KNaMgGeO4 in Pca2_1 / r²SCAN+rVV10 / energy of formation -2.24 eV/atom
hexagonal neodymium hydroxide (21-30) surface / r²SCAN+rVV10 / surface energy 0.64 J/m2
Nb2CSe2 in P-3m1, spin-orbit: if heavy / phonons alone in r²SCAN, at 300 K / phonon-limited resistivity at 300 K 56.20 μΩ cm / mean free path of electrons at 300 K in r2SCAN, with any correction for spin-orbit coupling 6.2 nm
CdZnSbAs in P21/c / strained cells' stresses (r²SCAN) / longitudinal modulus, as AMSET was given it 95 GPa
Ba3Rh3Al2 in P-62m / vdW-DF3-opt2 / energy of formation -0.30 eV/atom
NiGaAlO4 in P4_122 / r²SCAN+U+rVV10 / largest atomic moment 1.68 μB / magnetisation 0.00 T / lead of parallel spins over the best other order -3 meV per magnetic atom
NaInPb2 (211) surface in P4/mmm / r2SCAN meta-GGA / work function 3.50 eV
Sr2Te5Cl2 in Cmcm / r²SCAN+rVV10 / energy of formation -1.34 eV/atom
TaC in P63/mmc / r²SCAN, from the Fermi surface / mean plasma frequency 3.05 eV; vs experiment: TaC (Fm-3m): plasma energy = 7.9 eV (fit to optical phase data)
BaBi2O4 in C2/m, gap: own, wavelength: 193, period: 100, width: 30, height: 150 / r²SCAN+rVV10, with independent particles / film's refractive index n at 193 nm 2.08 / film's extinction coefficient k at 193 nm 1.20
Pa2GeSi5 in P4/mmm / r²SCAN, intrinsic part, bands filled at 300 K / spin Hall conductivity in r2SCAN -444 ħ/e S/cm / spin Hall conductivity in r2SCAN with the spin along its own flow 25 ħ/e S/cm
AgScTe2 in P3m1, temperature: 300 / Boltzmann equation in r²SCAN / mean width of the phonons, as a share of their frequency, at 300 K by the Boltzmann equation in r2SCAN 12.82 %
wadsleyite (Mg2SiO4) in Imma / r2SCAN meta-GGA / bulk modulus 172 GPa; vs experiment: bulk modulus = 171 GPa (wadsleyite (beta), isothermal, anhydrous)
wurtzite-derived Mg2SbN3 / r²SCAN+rVV10 / bulk modulus 127 GPa
HfTaN in P3m1 / r²SCAN, harmonic / lowest optical phonon at Γ (negative if imaginary) by r2SCAN 106 cm⁻¹ / highest phonon at Γ without the LO shift by r2SCAN 530 cm⁻¹ / lowest phonon among the waves that double the cell (negative if imaginary) by r2SCAN 75 cm⁻¹ / most imaginary phonon (negative, or 0 if there is none) by r2SCAN 0 cm⁻¹ / top of the phonon spectrum by r2SCAN 562 cm⁻¹ / mean phonon frequency by r2SCAN 273 cm⁻¹
Cs2Te2S in Cc, NM calculation / r²SCAN+rVV10 / volume 40.3 Å³/atom
K8SnBi4 in Fd-3m / r²SCAN+rVV10 / density 3.74 g/cm³ / energy above competing phases -26 meV/atom / cohesive energy 2.13 eV/atom
Re4Si7 in P-4c2 / r2SCAN meta-GGA / energy of formation -0.35 eV/atom
LiAlSi (001) surface in Cmmm / r2SCAN meta-GGA (remark: perhaps lowered by a distortion) / surface energy 0.76 J/m2
MoSi2 in Pnma / r2SCAN meta-GGA / net moment 0.00 μB/atom
MnGa2Al2 in Pn-3m / r2SCAN meta-GGA / shear modulus 65 GPa / Young's modulus 156 GPa
BaGe2B6 in R3m / r2SCAN meta-GGA / shear modulus 72 GPa / Young's modulus 172 GPa
NaBaAsS3 in P-3 / r²SCAN+D3 / density 3.54 g/cm³ / energy above competing phases 8 meV/atom
LiGeN (02-21) surface in R3m / r²SCAN+rVV10 (remark: may be polar) / surface energy 1.11 J/m2